Simulation summary

| Crystal | Space group | System | experiment | Method | Remark | Result |
|---|---|---|---|---|---|---|
| Hf6ZrN7 | C2/m | +2.4% biaxial strain in the (001) plane | - | PBE | - | average DOS within approximately ±0.4 eV of the Fermi level 0.332 states/eV per atom; strain-induced change in total energy 20.44 meV atom⁻¹; average in-plane stress (tensile positive) 11.39 GPa |
| Mn3Ir | P63/mmc | - | - | PET-OMAD-S (machine-learned potential) | - | atomic volume 11.2 Å^3/atom |
| Sn2SSe | - | 2D sheet | - | PW91 | - | m_h* (harmonic average over directions) 0.338 m0 |
| antiperovskite Cr3GaN | Pm-3m | -1.2% biaxial strain in the (001) plane | - | r2SCAN | - | lowest optical phonon frequency at Γ (imaginary shown as negative) 68.17 cm-1 |
| AuAgIn | F-43m | - | - | RPBE | - | formation enthalpy -0.10 eV/atom |
| CdTiPAs | R3m | -1% biaxial strain in the (0001) plane | - | r2SCAN | - | calculated VBM–CBM gap 0.60 eV |
| alpha-PbO2-type SnO2 | Pbcn | - | SnO2 (P42/mnm): refractive index = 2 (mean index); SnO2 (rutile, P42/mnm): electronic permittivity = 4 | PBEsol | doubtful | mean high-frequency relative permittivity 4.814; mean long-wavelength refractive index 2.194 |
| SnGeSe2 | - | sheet, +2% uniaxial strain along a shortest lattice vector | - | MACE-MPA-0 (machine-learned potential) | - | strain-induced change in total energy 0.803 meV atom⁻¹; 2D uniaxial stress σ (positive in tension) 0.275 N/m |
| MnCoPd | I4mm | - | - | PBEsol | - | atomic volume 12.5 Å^3/atom |
| Cr3Mn3Ge2 | P-6m2 | - | - | PBE | - | average DOS within approximately ±0.2 eV of the Fermi level 0.801 states/eV per atom; DOS spin polarization near E_F -2.68 %; maximum atom-resolved spin moment 1.664 μ_B |
| ScCdInO4 | R3m | - | - | r2SCAN | - | formation enthalpy -2.31 eV/atom |
| PdPtNi6 | P4/mmm | - | - | r2SCAN | - | average DOS within approximately ±0.2 eV of the Fermi level 1.236 states/eV per atom; DOS spin polarization near E_F -76.40 %; maximum atom-resolved spin moment 0.855 μ_B |
| Al4TeSe2S | P3m1 | - | - | HSE06@PBE | - | calculated VBM–CBM gap 1.20 eV |
| VAlO3 | R32 | +1.5% biaxial strain in the (0001) plane, other dimensions held | - | PBEsol | - | total magnetic moment per atom 0.40 μ_B/atom |
| L10 PtZn | - | - | - | PBE | - | C33 211.1 GPa; C44 77.38 GPa |
| NbVN2 | P3m1 | +0.5% biaxial strain in the (0001) plane | - | WC | - | calculated VBM–CBM gap 0.00 eV |
| wurtzite aluminum nitride | - | -2% uniaxial strain along [0001] | unstrained AlN (P63mc): density = 3.23 g/cm³ (typical polycrystalline ceramic); unstrained AlN (wurtzite, P63mc): a = 3.112, c = 4.981 Å | PBE | - | a-axis lattice constant 3.142 angstrom; unit-cell edge length c 4.916 angstrom; mass density 3.239 g/cm³; mean nearest-neighbour distance 1.898 angstrom; minimum first-shell coordination distance d_min of Al 1.898 angstrom; distance from aluminum to the furthest atom in its first coordination sphere 1.899 angstrom |
| Ga6NP5 | C222 | -1.2% biaxial strain in the (001) plane | - | PW91 | - | m_h* (harmonic average over directions) 0.198 m0 |
| gamma′-Fe4C | - | +3% uniaxial strain along [111], other dimensions held | - | PBE | - | mean nearest-neighbour distance 2.062 angstrom; minimum first-shell coordination distance d_min of C 1.910 angstrom; distance from carbon to the furthest atom in its first coordination sphere 1.910 angstrom |
| W2MoCrC4 | Pmm2 | -1% biaxial strain in the (001) plane | - | PBEsol | - | atomic volume 9.7 Å^3/atom |
| Lu2GaScS6 | P-6m2 | - | - | HSE03 | - | calculated direct gap E_g,dir 1.444 eV |
| Cd2Ti2P3Cl3 | C2/m | - | - | r2SCAN+D3(BJ) | doubtful: it includes the strain energy of another functional's geometry | formation enthalpy -0.81 eV/atom |
| CoTi | Pm-3m | on the lattice of CoAl | - | PBEsol | - | average DOS within approximately ±0.2 eV of the Fermi level 1.222 states/eV per atom; maximum atom-resolved spin moment 0.000 μ_B |
| Pt3NiGeSi3 | Pm | - | - | WC | - | average DOS within approximately ±0.2 eV of the Fermi level 0.274 states/eV per atom |
| WGeSi | Cm | +3% uniaxial strain along [010] | - | LDA | - | average DOS within approximately ±0.2 eV of the Fermi level 0.164 states/eV per atom |
| LiBO2 (lithium metaborate) | I-42d | - | LiBO2 (P21/c): optical gap = 7.56 eV (vacuum-UV transmission cutoff) | HSE06@PBE | - | calculated VBM–CBM gap 9.15 eV |
| Lu4ZrO4Se4 | C2/m | - | - | MACE-MPA-0 (machine-learned potential) | - | Hill shear modulus 39.13 GPa; aggregate Young's modulus Y (VRH) 99.64 GPa |
| NiAuAl | I-4m2 | - | - | PBE | - | average DOS within approximately ±0.2 eV of the Fermi level 0.572 states/eV per atom; Fermi velocity averaged over the Fermi surface 6.363 10⁵ m/s |
| Zn10SSe8Te | Cm | -3% biaxial strain in the (001) plane | - | PBE+D3(BJ) | - | m_h* (harmonic average over directions) 0.315 m0; strain-induced change in total energy 13.66 meV atom⁻¹; average in-plane stress (tensile positive) -3.242 GPa |
| SiGe | P63/mmc | - | - | SevenNet-l3i5 (machine-learned potential) | - | formation enthalpy 0.26 eV/atom |
| CoSO4 | Cmcm | +2.4% biaxial strain in the (100) plane | unstrained CoSO4 (Pnma): volume = 11.45 Å³/atom (diffraction) | r2SCAN | - | atomic volume 11.4 Å^3/atom |
| SrCa | Pmma | - | - | PET-OMat-S (machine-learned potential) | - | formation enthalpy 0.02 eV/atom |